* tetragonal Mg$_{3}$Cu$_{2}$In (space group P4/mmm), keeping the Mg$_{3}$Au$_{2}$In lattice: r2SCAN (remark: without LO-TO splitting) highest-frequency Γ mode without LO–TO splitting 267 cm⁻¹
* beta-AgAlO$_{2}$, +1.5% uniaxial deformation along [001]: PBEsol volume 12.6 Å^3/atom; vs experimental value: unstrained AgAlO2 (Pna21): volume 12.73 Å³/atom (diffraction)
* trigonal Fr$_{2}$HfF$_{6}$ (space group P-3m1): r²SCAN+D3(BJ)-ATM ε$_{s}$ 7.3
* TiRu2AgAl2 (space group Cmmm): HSE06 formation energy per atom -0.60 eV per atom
* VMoPtNi (space group Pmmm): PET-OMat-S (machine-learned potential) Hill shear modulus 98.57 GPa, VRH Young's modulus 257.7 GPa, Poisson's ratio (Voigt–Reuss–Hill average) 0.307, polycrystalline P-wave velocity 5.399 km s⁻¹, transverse sound velocity v$_{t}$ of the polycrystalline aggregate 2.848 km s⁻¹, Debye temperature from elastic wave velocities 396.3 K
* monoclinic ordered NaHgTe$_{0.5}$Se$_{0.5}$ (space group C2/m): PBEsol polycrystalline P-wave velocity 1.785 km s⁻¹, transverse sound velocity v$_{t}$ of the polycrystalline aggregate 0.928 km s⁻¹, Debye temperature from elastic wave velocities 100.3 K
* monoclinic Pd$_{5}$Sn (space group C2/m), (010) in-plane biaxial strain of -3%: HSE12s computed E$_{g}$ 0.00 eV
* monoclinic ordered InBr$_{0.75}$Cl$_{0.25}$ (space group Cm): HSE06 polycrystalline P-wave velocity 2.002 km s⁻¹, transverse sound velocity v$_{t}$ of the polycrystalline aggregate 1.131 km s⁻¹, Debye temperature from elastic wave velocities 116.3 K
* tetragonal ordered NbW$_{0.25}$Mo$_{0.75}$ (space group P4/mmm): N12 computed E$_{g}$ 0.00 eV
* trigonal Cd$_{5}$SnS$_{4}$Se$_{2}$ (space group P-3m1): PBEsol elastic modulus C$_{44}$ 36.39 GPa, Poisson's ratio (Voigt–Reuss–Hill average) 0.310, polycrystalline P-wave velocity 4.333 km s⁻¹, transverse sound velocity v$_{t}$ of the polycrystalline aggregate 2.272 km s⁻¹, Debye temperature from elastic wave velocities 273.5 K
* Ti3In (space group P4/mmm): HSE12s computed E$_{g}$ 0.00 eV
* β1-Ni$_{3}$Si: HISS volume 10.2 Å^3/atom